r2SCAN predicts that Rh3Pb2S2 (R-3m) has an average volume per atom of 19.1 A^3/atom.
CHGNet 0.3.0 (machine-learned potential) predicts that NiCo9Al2 (P-3m1) (at 2.5 GPa) has an average volume per atom of 11.1 A^3/atom.
RPBE gives tetragonal molybdenum titanium nitride MoTiN2 (P4/mmm, tetragonal) an average volume per atom of 10.1 A^3/atom.
PBEsol gives cubic PbHfCaSrO6 (F-43m, cubic) an average volume per atom of 14.2 A^3/atom.
PET-OMAD-S (machine-learned potential) predicts that α-zirconium (P63/mmc, hexagonal) has an average volume per atom of 22.5 A^3/atom. Experimentally, it has a volume of 23.28 Å³/atom (diffraction).
PBE+D3(BJ) gives monoclinic gallium niobium selenide GaNbSe4 (P2/m, monoclinic) ((100)-plane biaxial strain: +0.8%) an average volume per atom of 22.2 A^3/atom.
LAK gives PdAuSn8 (C222) an average volume per atom of 27.1 A^3/atom.
Stillinger-Weber (force field) predicts that rhombohedral CdHgSTe (R3m, rhombohedral) has an average volume per atom of 29.1 A^3/atom.